rock-salt RbCl in Fm-3m, on the lattice of KCl; DFT (LDA) (remark: without LO-TO splitting); highest phonon wavenumber at q = 0 (without LO–TO splitting) 187 cm^-1; vs experiment: RbCl (Fm-3m): highest zone-centre phonon 118 cm⁻¹ (film, far-infrared transmission)
Al2 Co2 Ti1 in I4mm; DFT-PBE; D(E) averaged from about 0.2 eV below to about 0.2 eV above EF 0.712 states/eV per atom
F9 Fe2 Rb3 in P6₃/mmc; PBE+U; net magnetization 0.71 μB/atom
Co4 Ti1 W1 in F-43m; DFT-PBEsol; formation energy -0.16 eV per atom
Au1 O2 Sc1 in R-3m, under 10 GPa; DFT (r2SCAN); cell volume per atom 13.0 A^3/atom
Al1 Ga2 P2 Sb1 in P3m1; DFT-PBE; elastic stiffness c44 34.72 GPa; VRH Poisson's ratio 0.247; calculated Vickers hardness (empirical relation) 5.903 GPa; longitudinal sound speed in the polycrystalline material 5.333 km/s; isotropic aggregate VS 3.092 km/s; Debye temperature ΘD from the average sound velocity 355.7 K
Ca1 Ga1 Li1 in P-6m2, (0001) in-plane biaxial strain of -2.4%; DFT-PBEsol; calculated electronic band gap 0.00 eV
Bi1 Fe2 La2 Zn3 in Cmcm; DFT-PBE; formation energy -0.22 eV per atom
Hf1 O6 Pb2 Ti1 in Pmm2; DFT-PBE (remark: doubtful); CBM effective mass 1.18 m₀
B2 AuZn in Pm-3m; DFT-PBEsol (remark: doubtful); Fermi velocity averaged over the Fermi surface 15.12 10⁵ m/s
InAlNSb in Pmm2, on the lattice of GaAlNSb; DFT-PBEsol; average nearest-neighbor distance 2.111 angstrom; ⟨dNN⟩ (In site, 2-fold coordination) 2.178 angstrom
Al3 Cu1 Ni1 Ru3 in Amm2, (001) in-plane biaxial strain of +1%; MACE-MPA-0 (machine-learned potential); cell volume per atom 13.3 A^3/atom
K1 La1 O6 Ru2 in P4/mmm, ε_[001] = -1.2%, uniaxial; SevenNet-0 (machine-learned potential); energy difference ΔE with respect to the unstrained lattice 0.990 meV per atom; uniaxial stress σ (positive in tension) -2.111 GPa
ordered Mg₀.₅Zn₀.₅ in P6₃/mmc, ε_[0001] = -1.2%, uniaxial; MACE-MPA-0 (machine-learned potential); energy difference ΔE with respect to the unstrained lattice 0.399 meV per atom; uniaxial stress σ (positive in tension) -0.581 GPa
C1 Fe3 Mn3 in Fd-3m; DFT-PBE; formation energy 0.11 eV per atom
Al1 C2 Mn6 Sn1 in P4/mmm; SevenNet-0 (machine-learned potential); formation energy -0.16 eV per atom
Na1 P1 Sn1 in P6₃mc; PET-OMAD-S (machine-learned potential); cell volume per atom 25.0 A^3/atom
H1 Li1 Nb2 O6 in R3, under 1.5 GPa; hybrid DFT (HSE06); calculated electronic band gap 4.43 eV
Na3Sb in Pmm2; WC (remark: doubtful); D(E) averaged from about 0.2 eV below to about 0.2 eV above EF 0.234 states/eV per atom; Fermi velocity averaged over the Fermi surface 6.480 10⁵ m/s
Cl6 Cs2 Pb1 V1 in Fm-3m; DFT-PBEsol; Hill shear modulus 14.68 GPa; VRH-averaged elastic modulus E 38.32 GPa; elastic stiffness c11 69.83 GPa; elastic stiffness c12 14.21 GPa; elastic stiffness c44 9.29 GPa; largest single-site spin moment (m_max) 2.541 Bohr magnetons
Ag1 Al1 As2 P2 in C2; MACE-MPA-0 (machine-learned potential); Hill shear modulus 15.93 GPa; VRH-averaged elastic modulus E 42.20 GPa; VRH Poisson's ratio 0.324; longitudinal sound speed in the polycrystalline material 3.713 km/s; isotropic aggregate VS 1.894 km/s; Debye temperature ΘD from the average sound velocity 226.9 K
face-centered cubic nickel; DFT (LDA); bulk elastic modulus 265 GPa; vs experiment: bulk modulus 176 GPa (fcc, commercial purity)
Co1 Mn1 Nb1 Tl1 in F-43m; DFT-PBE (remark: not the ground state); DOS at EF 1.387 states/eV per atom; Fermi velocity averaged over the Fermi surface 1.846 10⁵ m/s; DOS spin polarization near EF -49.15 %; largest single-site spin moment (m_max) 3.017 Bohr magnetons
C2 Ga1 Ta1 in P6₃mc; DFT-PBEsol; harmonic mean of the directional hole effective masses 0.985 m₀
Ti3GeO8 in P2; PBEsol+U; harmonic mean of the directional hole effective masses 1.806 m₀
Ga1 Mn1 Pt1 in P6₃/mmc, (0001) in-plane biaxial strain of -1.6%; DFT-PBE; D(E) averaged from about 0.2 eV below to about 0.2 eV above EF 0.527 states/eV per atom; DOS spin polarization near EF -36.92 %; largest single-site spin moment (m_max) 3.166 Bohr magnetons
Pd4 Pt1 Ru1 Si6 in I-42m; DFT (LDA); density 8.003 g/cm^3; average nearest-neighbor distance 2.428 angstrom; cell length a 5.053 angstrom; cell parameter along the c axis 14.47 angstrom; ⟨dNN⟩ (Pd site, 8-fold coordination) 2.547 angstrom
L12 Ni3Fe in Pm-3m; DFT-PBEsol; density 9.087 g/cm^3; average nearest-neighbor distance 2.465 angstrom; cell length a 3.487 angstrom; min. NN distance for Ni 2.465 angstrom; vs experiment: a = 3.55 Å (cP4)
Li2TeO3 in Cc; PBE0@PBE; calculated electronic band gap 4.54 eV
CdMgSSe in P3m1; PET-OMAD-S (machine-learned potential); lowest zone-center optical phonon frequency (negative if imaginary) 30.28 cm^-1
Ag2In4Sn in I4mm, +0.8% biaxial strain in the (100) plane; DFT-PBEsol; cell parameter along the c axis 31.22 angstrom; density 8.218 g/cm^3; average nearest-neighbor distance 3.017 angstrom; shortest Ag nearest-neighbour distance 2.842 angstrom; maximum distance from Ag to its first-shell neighbors 3.609 angstrom; ε⊥ (normal to the (100) plane) -1.019 %
MoP in P-6m2; WC; D(E) averaged from about 0.2 eV below to about 0.2 eV above EF 0.404 states/eV per atom; Fermi velocity averaged over the Fermi surface 6.037 10⁵ m/s